First-principles data

crystal & space group & lab value & theory & result \\
\hline
(NH4)2TcCl6 & Fm-3m & - & r2SCAN+rVV10 & density of states effective mass for electrons 3.0 m0; conduction band effective density of states N_c at 300 K 1.3e+20 cm⁻³; CB1–CB2 separation within the CBM spin channel 0.14 eV; m_h* 2.3 m0; m_dh* 3.5 m0; effective density of states for holes at T = 300 K 1.6e+20 cm⁻³ \\
Ba3CrZr2O9 & C2/m & - & HSE & calculated E_gap 2.13 eV \\
Sc4NiCu2Al & R-3m & - & r²SCAN & modulus of rigidity (G) 41.2 GPa; E 108 GPa; Poisson ratio 0.31; crystallographic density D_x 4.73 g/cm3; incompressibility K 95.6 GPa; A^U 0.60 \\
PuEuBa2O6 & P21/c, no. 14 & - & r²SCAN & splitting between the top valence band and the next same-spin band 0.00 eV \\
BiCs3Se3 & P213, no. 198 & - & r2SCAN with spin–orbit coupling & valence-band spin-splitting energy 4 meV; conduction-band spin splitting Δ_c 16 meV; coefficient α of the linear-in-k spin splitting in the conduction band 0.17 eV Å \\
lithium triflate & P21/c, no. 14 & - & r2SCAN+rVV10 & C 2p PDOS per atom integrated over occupied states 1.6; occupied C 2p band center relative to the valence band maximum -7.67 eV; S 3p PDOS per atom integrated over occupied states 1.6; occupied S 3p band center relative to the valence band maximum -6.43 eV; O 2p PDOS per atom integrated over occupied states 4.9; occupied O 2p band center relative to the valence band maximum -2.54 eV \\
InCuHf2 & I4/mmm, no. 139 & - & r²SCAN & mean atoms-in-molecules (AIM) basin volume for Hf 18.7 Å^3; mean atoms-in-molecules (AIM) basin volume for Cu 16.0 Å^3; mean atoms-in-molecules (AIM) basin volume for In 22.1 Å^3 \\
Pd5YCaSi2 & P4/mmm, no. 123 & - & r²SCAN & average net Bader charge per Ca atom 1.34 e; average net Bader charge per Y atom 1.85 e; average net Bader charge per Pd atom -0.74 e; average net Bader charge per Si atom 0.26 e \\
Rh2Sm & Fd-3m, no. 227 & volume 17.61 Å³/atom (diffraction) & r²SCAN & atomic volume 18.0 Å^3/atom \\
GaIn2YBr6 & R3, no. 146 & - & r2SCAN+rVV10 shifted to the HSE06 gap & energy at which direct absorption first reaches 1 per micrometre 3.79 eV; calculated absorption onset energy minus bandgap 0.23 eV; energy at which direct absorption first reaches 10 per micrometre 4.00 eV; direct-transition absorption coefficient α(589 nm) 0.00 per μm; ideal solar cell efficiency η (thickness L = 0.5 μm, direct absorption) 0.4 % \\
Pt2RuY5 & Pbam, no. 55 & - & r²SCAN & average net Bader charge per Y atom 1.51 e; average net Bader charge per Ru atom -2.72 e; average net Bader charge per Pt atom -2.42 e \\
Sn2Pt2TaSc & Pmn21, no. 31 & - & r²SCAN & mean atoms-in-molecules (AIM) basin volume for Sc 11.3 Å^3; mean atoms-in-molecules (AIM) basin volume for Ta 15.7 Å^3; mean atoms-in-molecules (AIM) basin volume for Pt 26.6 Å^3; mean atoms-in-molecules (AIM) basin volume for Sn 22.2 Å^3 \\